Calculated properties

Within HSE12, Ag5Ge in Amm2 is found to have a calculated band gap of 0.0 eV.
hexagonal diamond Si (-1.5% (10-10) biaxial strain) was studied in GFN1-xTB (tight binding), where its calculated band gap equals 0.3 eV. Experimentally, unstrained Si (4-layer polytype, P63/mmc) has a band gap of 1.2 eV (optical transmission).
RhRbCs2Cl6 in Fm-3m was studied in DD-r2SCANH, where its calculated band gap equals 5.5 eV.
Within optB86b-vdW, ZrSe3 in P21/m (-1% axial strain in the [010] direction) is found to have a calculated band gap of 0.3 eV. Experiment gives unstrained ZrSe3 (ZrSe3 type, P21/m) an optical gap of 1.25 eV.
AlMoW4 in P4/mmm was studied in hybrid DFT (HSE06), where its calculated band gap equals 0.0 eV.
Within DFT (r2SCAN), RuNb5 in P4/mmm is found to have a calculated band gap of 0.0 eV.
SnHfS4 in P-3m1 (+1.5% equibiaxial strain in (0001), other strain components zero) was studied in TASK, where its calculated band gap equals 1.9 eV.
Within DSH, SrCu2SiSe2Te2 in C2 (on the lattice of BaCu2SiSe2Te2) is found to have a calculated band gap of 2.3 eV.
Within MS0, AgLu2AsSe2 in I-4m2 is found to have a calculated band gap of 1.5 eV.
Within DFT (r2SCAN), Ti6ReMoNi4 in I4/mmm is found to have a calculated band gap of 0.0 eV.
Zn4AgInY6 in I4/mmm was studied in vdW-DF2, where its calculated band gap equals 0.0 eV.
Within WC, AgScO2 in P63/mmc (under 16 GPa pressure) is found to have a calculated band gap of 2.2 eV. Experiment gives AgScO2 (R-3m) at ambient pressure an optical gap of 3.8 eV (powder, diffuse reflectance).